First-principles data

MS-PBEl gives zirconium monosilicide (P2₁/m, #11) an atomic volume of 17.6 Å3/atom. In the lab, ZrSi (Cmcm) shows a volume of 17.49 Å³/atom (diffraction).
optB86b-vdW gives CdSiAsP (I2₁2₁2₁, #24) (using the ZnSiAsP cell parameters) a computed band gap Eg of 1.27 eV.
HSE06 hybrid DFT gives In₃TiRh₄ (P4/mmm, #123) a C33 of 229.7 GPa, a C44 of 83.31 GPa, an isotropic Poisson ratio (VRH) of 0.327, a longitudinal wave velocity of the polycrystalline aggregate of 5.144 km s⁻¹, a speed of sound (shear waves, polycrystal) of 2.611 km s⁻¹ and a ΘD (elastic) of 346.6 K.
vdW-DF-cx gives Hf₂TaSe₄Te₂ (P3m1, #156) (+0.5% uniaxial strain parallel to [1-100]) a near-Fermi-level density of states (DOS, window half-width ≈ 0.2 eV) of 0.378 states/eV per atom.